First-principles data

rocksalt yttrium mononitride; DFT (r2SCAN); density: 5.83 g/cm³; cohesive energy (E$_{coh}$): 6.41 eV atom⁻¹; vs experimental value: density 5.9 g/cm³ (cubic, theoretical density), cohesive energy 1197 kJ/mol, or 6.203 eV per atom (heats of formation)
Ba$_2$IrN$_2$ [I4/mmm, no. 139]; DFT (r2SCAN); cell volume per atom: 22.6 Å³/atom
Na$_2$Ni$_7$O$_{14}$ [P$\bar{1}$, no. 2]; r2SCAN+U; largest local moment: 0.93 Bohr magnetons; μ_0M_s: 0.00 T; energy gain of the FM state over the most stable alternative spin configuration: -5 meV per magnetic atom
bixbyite thulium(III) oxide; GW (G0W0@r2SCAN) (remark: 4f levels left out); calculated band-gap energy: 6.31 eV; vs experimental value: band gap 5.48 eV (optical spectra)
CN$_3$Ti$_6$ [P2$_1$/m, no. 11]; DFT (r2SCAN); density: 5.09 g/cm³; energy above the lowest-energy combination of other phases: 108 meV per atom; cohesive energy (E$_{coh}$): 6.40 eV atom⁻¹; DOS(E$_F$): 0.40 per eV per atom
AuInTe$_2$ [I$\bar{4}$2m, no. 121]; r2SCAN+rVV10; magnetic moment: 0.00 Bohr magnetons per atom
BiInTe$_2$ [R$\bar{3}$m, no. 166], (10$\bar{1}$7) surface; r2SCAN+rVV10; E$_{surf}$: 0.38 J/m2
Heusler Co2MnGa [Fm-3m]; DFT (r2SCAN); B$_0$: 194 GPa
spinel Cu$_2$GeO$_4$ [I4$_1$/amd, no. 141], (110) surface; DFT (r2SCAN); ionization potential: 6.87 eV
NbSiTi$_2$ [Cmcm, no. 63]; r2SCAN+DMFT at 600 K with a fixed double counting, paramagnetic; DMFT bandgap E$_g$ in the PM phase: 0.0 eV; mass enhancement m*/m from DFT+DMFT: 1.20; largest equal-time local moment ⟨m_z²⟩^(1/2) from dynamical mean-field theory (DMFT): 1.72 Bohr magnetons; maximum single-axis long-lived local moment of the paramagnetic phase from DMFT: 0.10 Bohr magnetons
LaAg2Bi2 [P4/nmm], (111) surface; r2SCAN+rVV10 (remark: perhaps lowered by a distortion); E$_{surf}$: 0.51 J/m2
O$_9$Sb$_2$Sr$_3$Zn [P$\bar{3}$m1, no. 164], (01$\bar{1}$2) surface; DFT (r2SCAN); ionization potential: 5.96 eV